| crystal | space group | case | experiment | theory | result |
|---|---|---|---|---|---|
| CaAgNiReO6 | P21, monoclinic | - | - | r2SCAN+U | formation energy per atom -1.83 eV per atom |
| TiV2O6 | P21, monoclinic | - | - | r2SCAN+U | D_calc 4.51 g/cm³; decomposition energy (negative if stable) 19 meV/atom |
| K8LiTe | P3m1, trigonal | - | - | DFT-PBEsol | ρ(300 K) for 8 nm × 8 nm wire 23.9 uOhm cm |
| Ba3Ge4Si2 | P31m, trigonal | - | - | DFT-r2SCAN | modulus of rigidity 34 GPa; Young modulus 84 GPa |
| Ni3In2SbO8 | R-3m, rhombohedral | double counting: following, bands: r2scan, kelvin: 600, wavelength: 5000 | - | r2SCAN+DMFT at 600 K with no U on the anions | paramagnetic gap from the DMFT optics calculation 0.0 eV; reflectance at a wavelength of 5000 nm from dynamical mean-field theory 92 %; DMFT absorption coefficient at 5000 nm 26.3 per μm; optical spectral weight ratio SW_DMFT/SW_band (0.5 eV cutoff) 71 %; flat-surface solar absorptivity calculated by DMFT 74 %; DMFT luminous transmittance of a 10 nm thick metallic film 92 % |
| CaAg2 | Imma, orthorhombic | - | volume 23.05 Å³/atom (diffraction) | DFT-PBEsol | volume 22.3 Å³/atom |
| Nd2HPO2 | Cmcm, orthorhombic | - | - | r2SCAN+D4 | D_calc 5.95 g/cm³; decomposition energy (negative if stable) 36 meV/atom |
| DyYbMg4Cd2 | P-4m2, tetragonal | - | - | DFT-r2SCAN | volume 23.4 Å³/atom |